Calculated properties

According to MACE-MPA-0 (machine-learned potential), tetragonal Y2Sc2O (space group P4/mmm) (at a pressure of 8 GPa) has an average volume per atom of 20 Å³/atom.

At the MACE-MPA-0+D3(BJ) (machine-learned potential) level, beta-Bi2O3 (uniaxial strain ε = -0.5% along [110]) shows an average volume per atom of 17 Å³/atom. Experimentally, unstrained Bi2O3 (P-421c) has a volume of 16.88 Å³/atom (diffraction).

According to SCAN+rVV10, KFeO6Cl (space group P312) (at 5 GPa) has a magnetization M of 0.2 μB per atom.

According to PBEsol+DMFT, orthorhombic CoPdNi3 (space group Imm2) (uniaxial strain ε = +1.2% along [001]) has a calculated bandgap of 0.0 eV.